At the HSE level, Mn2NiPt9 in P-3m1 (remark: doubtful) shows a mean atomic volume of 15 A^3/atom.
According to r²SCAN+SOC, rhombohedral Ge$_{3}$Sn$_{6}$C in R3m, No. 160 has a mean atomic volume of 27 A^3/atom.
According to MACE-MPA-0 (machine-learned potential), trigonal Ru$_{3}$As$_{2}$ in P$\bar{3}$m1, No. 164 has a mean atomic volume of 16 A^3/atom.
At the r²SCAN level, monoclinic KRbLaYTe$_{4}$ in P2/m, No. 10 (+0.8% isotropic strain within the (001) plane) shows a mean atomic volume of 39 A^3/atom.
According to PBEsol0, InBNP in P3m1 (at 7.5 GPa) has a mean atomic volume of 13 A^3/atom.
According to GGA-PBEsol, tetragonal Au$_{2}$AgZn in P4/mmm, No. 123 has a mean atomic volume of 16 A^3/atom.
According to GGA-PBEsol, tetragonal ordered Mg$_{0.2}$Zn$_{0.8}$S in I$\bar{4}$m2, No. 119 has a mean atomic volume of 20 A^3/atom.
According to r²SCAN+rVV10, trigonal PbZn$_{3}$S$_{3}$Te in P3m1, No. 156 has a mean atomic volume of 25 A^3/atom.
According to AM05, rhombohedral V$_{4}$Pt in R$\bar{3}$m, No. 166 has a mean atomic volume of 13 A^3/atom.
At the GGA-PBEsol level, trigonal GaB$_{2}$N$_{3}$ in P3m1, No. 156 shows a mean atomic volume of 8 A^3/atom.
At the PET-OMat-S (machine-learned potential) level, orthorhombic ordered In$_{0.25}$Al$_{0.75}$P$_{0.25}$As$_{0.75}$ in Pmm2, No. 25 shows a mean atomic volume of 24 A^3/atom.
According to HSE, TaZrC2 in R3m has a mean atomic volume of 12 A^3/atom.
At the HISS level, orthorhombic Cd$_{4}$SnS$_{3}$Se$_{2}$ in Imm2, No. 44 shows a mean atomic volume of 22 A^3/atom.
At the GGA-PBEsol level, rhombohedral AuGaS$_{2}$ in R$\bar{3}$m, No. 166 shows a mean atomic volume of 20 A^3/atom.
According to GFN1-xTB (tight binding), tetragonal B$_{4}$P$_{2}$AsSb in P$\bar{4}$m2, No. 115 (under uniaxial strain of -4.5% in the [001] direction) has a mean atomic volume of 13 A^3/atom.
According to HSE, KAgAcScSe4 in P2/m has a mean atomic volume of 28 A^3/atom.
According to HSE, tetragonal ordered Mg$_{0.2}$Hg$_{0.8}$S$_{0.2}$Te$_{0.8}$ in I$\bar{4}$m2, No. 119 (-1.5% isotropic strain within the (001) plane) has a mean atomic volume of 33 A^3/atom.
At the r²SCAN+D3(BJ) level, rhombohedral ordered InSe$_{0.75}$S$_{0.25}$ in R3m, No. 160 (under 2 GPa) shows a mean atomic volume of 27 A^3/atom.
When unstrained YTaO4 (P2/c) is measured, the volume is 12.21 Å³/atom (diffraction). According to r²SCAN+SOC, M-yttrium orthotantalate (under uniaxial strain of +3% in the [100] direction) has a mean atomic volume of 12 A^3/atom.
According to LDA, cubic LiScRhSb in F$\bar{4}$3m, No. 216 has a mean atomic volume of 16 A^3/atom.
At the MACE-MPA-0 (machine-learned potential) level, orthorhombic ordered Mg$_{0.5}$Cd$_{0.5}$O in Pmmn, No. 59 shows a mean atomic volume of 12 A^3/atom.
At the PET-OMat-S+D3(BJ) (machine-learned potential) level, trigonal Sn$_{2}$PtS$_{3}$Se$_{3}$ in P3m1, No. 156 (under uniaxial strain of +2.4% in the [0001] direction) shows a mean atomic volume of 22 A^3/atom.
At the r²SCAN level, rhombohedral KVCl$_{6}$ in R$\bar{3}$, No. 148 shows a mean atomic volume of 26 A^3/atom.
At the r²SCAN level, tetragonal ordered MgS$_{0.8}$Te$_{0.2}$ in I$\bar{4}$m2, No. 119 (-1% isotropic strain within the (001) plane) shows a mean atomic volume of 24 A^3/atom.
At the r²SCAN+D3(BJ) level, monoclinic ZrTe$_{2}$S$_{6}$ in C2/m, No. 12 (-1% isotropic strain within the (001) plane) shows a mean atomic volume of 24 A^3/atom.
According to HSE, cubic Ru$_{3}$Pt in Pm$\bar{3}$m, No. 221 has a mean atomic volume of 14 A^3/atom.
According to PET-OMat-S (machine-learned potential), CeAu2Al in Fm-3m has a mean atomic volume of 21 A^3/atom.
According to r²SCAN, trigonal NaAg$_{3}$Li$_{2}$Sb$_{2}$ in P3m1, No. 156 has a mean atomic volume of 21 A^3/atom.
According to r²SCAN, rhombohedral SrAg$_{2}$Zn in R$\bar{3}$m, No. 166 has a mean atomic volume of 24 A^3/atom.
At the r²SCAN level, cubic W$_{2}$VMo in Fm$\bar{3}$m, No. 225 shows a mean atomic volume of 15 A^3/atom.
At the r²SCAN level, Y2Mn2FeCoGe4 in C222 shows a mean atomic volume of 17 A^3/atom.
According to SOGGA11, CuAg3In2 in P2/m has a mean atomic volume of 19 A^3/atom.